Computed values

Task: estimate the HSE12s result for Ag<sub>2</sub>MgSe<sub>4</sub>Zr (space group I-4) (keeping the MgAg<sub>2</sub>TiSe<sub>4</sub> lattice).
Answer: calculated min. direct gap 3.127 eV, m<sub>h</sub>* (harmonic average over directions) 1.036 m_e, shear modulus (VRH average) 8.17 GPa, Young's modulus (Voigt–Reuss–Hill average) 23.42 GPa, elastic stiffness constant C<sub>11</sub> 68.39 GPa and elastic stiffness constant C<sub>12</sub> 54.54 GPa

Task: estimate the r2SCAN meta-GGA result for GaGe<sub>2</sub>NiO<sub>6</sub> (space group R3).
Answer: average DOS within approximately ±0.2 eV of the Fermi level 0.212 states/eV per atom, spin polarisation in the vicinity of the Fermi level -12.19 % and largest on-site spin moment 1.639 μ_B

Task: estimate the HSE06 hybrid DFT result for GeMn<sub>2</sub>Rh<sub>3</sub> (space group P6<sub>3</sub>/mmc) (keeping the Mn<sub>2</sub>Co<sub>3</sub>Ge lattice).
Answer: net magnetization 1.44 μB/atom

Q: What does r2SCANh give for O<sub>11</sub>Sb<sub>4</sub>Ta<sub>2</sub> (space group P-1) ((001) biaxial strain, ε = +1.5%)?
A: The calculated min. direct gap is 3.752 eV.

Task: estimate the DFT (PBEsol) result for Cl<sub>4</sub>Li<sub>2</sub>Mg (space group Cmmm).
Answer: V/N 19.2 Å^3/atom

Task: estimate the rev-vdW-DF2 result for Mo<sub>3</sub>NbSe<sub>3</sub>Te<sub>5</sub> (space group P3m1).
Answer: density 7.327 g/cm^3, average nearest-neighbor distance 2.660 Å, a-axis length 3.468 Å, unit-cell edge length c 27.32 Å and average Nb-site bond length (6 nearest neighbors) 2.784 Å

Task: estimate the r2SCAN+D3(BJ) result for C<sub>4</sub>H<sub>4</sub>N<sub>6</sub>S<sub>2</sub> (space group C2/c) (at 8 GPa).
Answer: m<sub>h</sub>* (harmonic average over directions) 1.859 m_e

Q: What does PET-OMat-S (machine-learned potential) give for La<sub>2</sub>O<sub>6</sub>ScY (space group P-6m2) (-1% [0001] uniaxial strain)?
A: The V/N is 19.8 Å^3/atom.

Q: What does MVS give for GaP<sub>2</sub>Zr<sub>6</sub> (space group P-62m) ((0001) biaxial strain, ε = -1.5%)?
A: The calculated E<sub>g</sub> is 0.00 eV.

Q: What does DFT (PBEsol) give for FeLaSe<sub>3</sub> (space group Pnma) (ferromagnetic)?
A: The average DOS within approximately ±0.4 eV of the Fermi level is 0.823 states/eV per atom, the spin polarisation in the vicinity of the Fermi level is -43.55 % and the largest on-site spin moment is 2.385 μ_B.

Task: estimate the SCAN0 result for hafnium trisulfide (space group P2<sub>1</sub>/m) (-3% [100] uniaxial strain).
Answer: calculated E<sub>g</sub> 2.83 eV
Experimentally, unstrained HfS3 (P21/m) has a band gap of 1.95 eV.

Q: What does DFT (PBEsol) give for TaRuFeTl (space group F-43m)?
A: The bulk modulus B<sub>0</sub> is 228 GPa.